Simulation summary

Calculations on Ru<sub>2</sub>AgCu<sub>3</sub> in Amm2, #38 (at 1.5 GPa) with DFT (PBEsol) yield a mean atomic volume of 13.1 Å^3/atom. Calculations on magnesium orthogermanate (Mg<sub>2</sub>GeO<sub>4</sub>) in P-3m1, #164 with rigid-ion Morse (force field) yield a mean atomic volume of 11.4 Å^3/atom. Measurements on Mg2GeO4 (Fd-3m) find a volume of 10.01 Å³/atom (diffraction).